Computed values

| Compound | Space group | Case | Theory | Remark | Result | experiment |
|---|---|---|---|---|---|---|
| PtZnO2 | P4/nmm | - | SCAN | - | calculated direct band gap 1.134 eV | - |
| ZrTi6N7 | C2/m | - | GFN1-xTB (tight binding) | - | atomic volume 9.2 A^3/atom | - |
| NiPdCoFe | Pmmm, no. 47 | - | r²SCAN | - | magnetization M 1.46 μ_B/atom | NiPdCoFe (alloy, Fm-3m): saturation moment per atom = 1.453 μB (50 K, isothermal magnetization) |
| selenium disulphide | C2, no. 5 | C2 order with 67% unlike pairs | PBE+D3(BJ) | - | atomic volume 23.7 A^3/atom | - |
| Au2Mn | I4/mmm, no. 139 | - | r²SCAN | - | minimum optical phonon frequency ω_min at the Γ point (imaginary modes negative) 101.0 1/cm | - |
| PdFeB | Ima2, no. 46 | - | GGA-PBE | doubtful: it includes the strain energy of another functional's geometry | ΔE_f -0.03 eV atom⁻¹ | - |
| nickeline (NiAs) | P63/mmc | at 10 GPa | PET-MAD-S 1.6 (machine-learned potential) | - | minimum optical phonon frequency ω_min at the Γ point (imaginary modes negative) 141.3 1/cm | - |
| hexagonal GST-124 | - | +3.6% shear strain between [11-20] and [1-100] | GGA-PBE | - | nearest-neighbor distance averaged over all atoms 2.982 Å; shortest center-to-vertex distance in the Ge coordination polyhedron 2.963 Å; longest center-to-vertex distance in the Ge coordination polyhedron 3.003 Å | - |
| Cd4AuRh | I422, no. 97 | - | r²SCAN | doubtful: the k-mesh, or the interpolation on it, may be too coarse | electronic density of states near the Fermi level (within about 0.2 eV) 0.207 states/eV per atom | - |
| MoTaP2Cl2 | P-6m2, no. 187 | at 1 GPa | vdW-DF | - | calculated E_gap 0.00 eV | - |
| Hf3SnS8 | P2/m | - | PBE+D3(BJ) | doubtful | conduction-band effective mass 0.41 m_e | - |
| Mo2WRu | Fm-3m, no. 225 | on the lattice of NbWMo2 | GGA-PBE | - | c44 81.89 GPa; isotropically averaged Drude plasma energy 6.631 eV; direction-averaged resistivity scaling figure of merit (ρ_0λ) 5.395 10⁻¹⁶ Ω m²; Poisson's ratio (Voigt–Reuss–Hill average) 0.352; longitudinal sound speed in the polycrystalline material 5.056 km s⁻¹; polycrystalline transverse sound velocity 2.414 km s⁻¹ | - |